DFT results

formula, symmetry, system, functional, remark, volume [Å3/atom], observed
orthorhombic GeO₄Sn, "Cmmm, No. 65", biaxially strained by -3% in the (010) plane, CHGNet 0.3.0 (machine-learned potential), -, 10.6, -
trigonal Cd₆S₃SeTe₂, "P3m1, No. 156", -, PW91, -, 29.3, -
thortveitite-type Cd₂O₇V₂, -, biaxially strained by -2.4% in the (001) plane, GGA-PBEsol, -, 13.8, "unstrained Cd2O7V2 (P-1): volume 12.79 Å³/atom (296 K, diffraction)"
orthorhombic F₄MgZn, "Cmmm, No. 65", -, GGA-PBE, -, 11.8, -
rock-salt PbSe, "Fm3̄m, No. 225", -, r2SCAN+SOC, -, 29.2, volume 28.71 Å³/atom (diffraction)
tetragonal Hf₂Pb₃S₇, "I4/mmm, No. 139", -, PET-OMat-S (machine-learned potential), -, 25.1, -
rhombohedral HfLi₂O₆W, "R3, No. 146", -, vdW-DF-cx, -, 10.8, -
CsCl-type MgY, -, -, GGA-PBEsol, -, 26.5, volume 27.37 Å³/atom (diffraction)
trigonal HfS₂Se₂Zr, "P3m1, No. 156", biaxially strained by -1.2% in the (0001) plane, PET-MAD-S 1.6+D3(BJ) (machine-learned potential), -, 23.5, -
PbBeS2, I4/mcm, -, PET-OMat-S (machine-learned potential), -, 19.6, -
cubic Ni₇Pd, "Fm3̄m, No. 225", -, GGA-PBEsol, -, 11.0, -
orthorhombic Ge₇Si, "Cmm2, No. 35", biaxially strained by -1% in the (001) plane, GFN1-xTB (tight binding), -, 23.7, -
Ge2Sc2S2Te3, Cm, -, GGA-PBE, -, 26.5, -
beta-quartz GeO2, P6222, -, r²SCAN, -, 16.3, GeO2 (P42/mnm): volume 9.26 Å³/atom (diffraction)
1T-VTe2, P-3m1, -, DFT-LDA, -, 22.7, VTe2 (C2/m): volume 24.47 Å³/atom (diffraction)
ReFe3Ge8, C222, -, SevenNet-0 (machine-learned potential), doubtful: it relaxed to a cell whose proportions differ from the given one's by over 8%, 15.3, -
CoNi3Si8, C2/m, -1% uniaxial strain along [010], PET-OMat-S (machine-learned potential), -, 13.1, -
L12 Pd3Fe, Pm-3m, -, MACE-MPA-0 (machine-learned potential), -, 14.8, -
rhombohedral AsBrNaY, "R3m, No. 160", biaxially strained by +2% in the (0001) plane, DFT-LDA, -, 25.9, -
Sn3SiO8, R-3, -, rigid-ion Morse (force field), -, 10.3, -
rhombohedral LiS₃Ta, "R3c, No. 161", -, GGA-PBE, -, 19.4, -
orthorhombic BrGePPb, "Pmn2₁, No. 31", biaxially strained by +2% in the (010) plane, rev-vdW-DF2, -, 26.3, -
rhombohedral BaO₃Ti, "R3m, No. 160", biaxially strained by -1.6% in the (101̄0) plane, GGA-PBE, -, 13.3, unstrained BaO3Ti (R3m): volume 12.83 Å³/atom (diffraction)
rhombohedral C₅HfTi₃W, "R3m, No. 160", biaxially strained by -0.5% in the (0001) plane, GGA-PBEsol, -, 10.4, -
Cu6SnGe, Pmm2, +0.8% uniaxial strain along [010], PET-MAD-S 1.6 (machine-learned potential), -, 13.2, -
orthorhombic Al₂GaP₃, "Imm2, No. 44", -, PET-OMat-S (machine-learned potential), -, 20.9, -
Pt3NiGe2Si2, Pm, -1.2% uniaxial strain along [001], PET-OMat-S (machine-learned potential), -, 15.3, -
orthorhombic C₄GeSi₄Sn, "Imm2, No. 44", -, GGA-PBE, -, 13.1, -
tetragonal AgI, "P4/nmm, No. 129", -, SevenNet-0+D3(BJ) (machine-learned potential), -, 29.6, AgI (P6mm): volume 34.45 Å³/atom (diffraction)
tetragonal N₅NbTi₃Zr, "I4mm, No. 107", biaxially strained by -3% in the (001) plane, r²SCAN, -, 9.9, -
γ-NOTa, -, [100] axis strained uniaxially by +1.6%, MACE-MPA-0 (machine-learned potential), -, 13.9, unstrained NOTa (C2/m): volume 13.51 Å³/atom (diffraction)
Ba3Al2Si2, Immm, -, r²SCAN, -, 31.6, volume 29.86 Å³/atom (diffraction)